Computed values

According to PET-OMat-S (machine-learned potential), monoclinic LaTaO₄ (space group P2/c) (uniaxial strain ∥ [001]: +1%) has a total energy per atom referenced to zero strain of 0.728 meV/atom and a uniaxial stress σ (positive in tension) of 1.699 GPa. At the DFT-PBE level, monoclinic ordered Hf₀.₂Zr₀.₆Ti₀.₂N (space group Cm) (uniaxial strain ∥ [001]: +1.2%) shows an average DOS within approximately ±0.2 eV of the Fermi level of 0.361 states/eV per atom. According to DFT-PBEsol, tetragonal AgLaNb₂O₇ (space group I4̄m2) (P = 7.5 GPa) has a relative volume change of -6.131 %. According to DFT-PBEsol, Mg2CdZnS4 (space group P3m1) has a reciprocal of the direction-averaged inverse hole effective mass of 0.568 mₑ, a G_Hill of 19.89 GPa, a Young's modulus (Voigt–Reuss–Hill average) of 53.97 GPa, an elastic constant C11 of 90.46 GPa and an elastic constant C12 of 51.41 GPa. At the DFT-PBEsol level, Na2ThN2 (space group P-3) (at 6 GPa) shows an electron effective mass of 0.83 mₑ. At the GFN1-xTB (tight binding) level, AlGaAs2 (space group P-4m2) (+0.8% biaxial strain in the (001) plane) shows a total energy per atom referenced to zero strain of 0.694 meV/atom and an average in-plane stress (tensile positive) of 0.598 GPa. According to DFT-PBE, orthorhombic Cr₅B₄C₂ (space group Cmmm) has a cell volume per atom of 8.1 Å3/atom. At the GLLB-SC level, orthorhombic ordered Hf₀.₅Zr₀.₅O₂ (space group Pmmn) (biaxially strained by -1% in the (001) plane) (remark: doubtful) shows a reciprocal of the direction-averaged inverse hole effective mass of 1.313 mₑ. At the DFT-PBEsol level, tetragonal TaVN₂ (space group P4/mmm) (P = 10 GPa) shows a relative volume change of -2.686 %. At the DFT-HSE06 level, Sn2GeSeTe2 (space group P3m1) shows a computed E_gap of 0.61 eV. According to DFT-PBEsol, FePtPdNi (space group Pmmm) (-1.5% biaxial strain in the (010) plane) has an a-axis lattice constant of 3.565 angstrom, a lattice constant b of 3.851 angstrom, a lattice parameter c of 3.750 angstrom, a mass per unit volume of 13.42 g cm⁻³, an average nearest-neighbor distance ⟨dNN⟩ of 2.587 angstrom and a shortest center-to-vertex distance in the Fe coordination polyhedron of 2.587 angstrom. At the DFT-PBE level, rhombohedral Mn₂Co₄GaSn (space group R3̄m) shows a magnetic moment per atom of 1.14 Bohr magnetons per atom. At the DFT-PBE level, rhombohedral InGaO₃ (space group R32) shows a cell volume per atom of 11.6 Å3/atom. When InGaO3 (P63/mmc) is measured, the volume is 11.42 Å³/atom (diffraction). According to MACE-MPA-0 (machine-learned potential), rhombohedral Sc₃InO₆ (space group R3) has a G_Hill of 76.41 GPa, a Young's modulus (Voigt–Reuss–Hill average) of 198.4 GPa, an elastic constant C11 of 282.0 GPa, an elastic constant C12 of 132.6 GPa, an elastic constant C13 of 101.9 GPa and an elastic constant C33 of 246.0 GPa. At the DFT-PBE level, orthorhombic ordered Sr₀.₅Ba₀.₅HfO₃ (space group Cmmm) (at the lattice parameters of SrBaTi₂O₆) (remark: without LO-TO splitting) shows a highest optical phonon frequency at Γ of 958 cm^-1. At the DFT-r2SCAN level, Se (space group Pm-3m) shows an average DOS within approximately ±0.2 eV of the Fermi level of 0.460 states/eV per atom and an average Fermi velocity of 16.78 10⁵ m/s. According to DFT-PBE, monoclinic GeSi₅C₅Sn (space group Cm) has a cell volume per atom of 13.2 Å3/atom. According to PBE+U, orthorhombic CaNiBO₄ (space group Ccc2) has a magnetic moment per atom of 0.00 Bohr magnetons per atom. At the DFT-PBEsol level, cubic NaSi₂ (space group P4₁32) shows a cell volume per atom of 21.5 Å3/atom. According to DFT-PBE, HfZrMo4N6 (space group P3m1) has an average DOS within approximately ±0.4 eV of the Fermi level of 0.392 states/eV per atom. At the DFT (LDA) level, monoclinic TaRuS₄ (space group P2₁/c) (P = 5 GPa) shows an average DOS within approximately ±0.4 eV of the Fermi level of 0.492 states/eV per atom. At the DFT (LDA) level, hexagonal BN (biaxially strained by -1.5% in the (0001) plane) shows an electron effective mass of 0.51 mₑ. At the DFT-PBEsol level, trigonal Sr₃HfTi₂O₉ (space group P3̄m1) (biaxially strained by -3% in the (0001) plane) shows an a-axis lattice constant of 5.431 angstrom, a lattice parameter c of 7.041 angstrom, a mass per unit volume of 6.289 g cm⁻³, an average nearest-neighbor distance ⟨dNN⟩ of 2.086 angstrom, a shortest center-to-vertex distance in the Ti coordination polyhedron of 1.912 angstrom and a distance from Ti to its farthest first-shell neighbor of 1.942 angstrom. At the DFT-PBEsol level, monoclinic CoNiAl₂ (space group Pm) (biaxially strained by -1.6% in the (001) plane) shows an a-axis lattice constant of 4.241 angstrom, a lattice constant b of 2.722 angstrom, a lattice parameter c of 8.163 angstrom, a mass per unit volume of 6.065 g cm⁻³, an average nearest-neighbor distance ⟨dNN⟩ of 2.411 angstrom and a shortest center-to-vertex distance in the Co coordination polyhedron of 2.354 angstrom.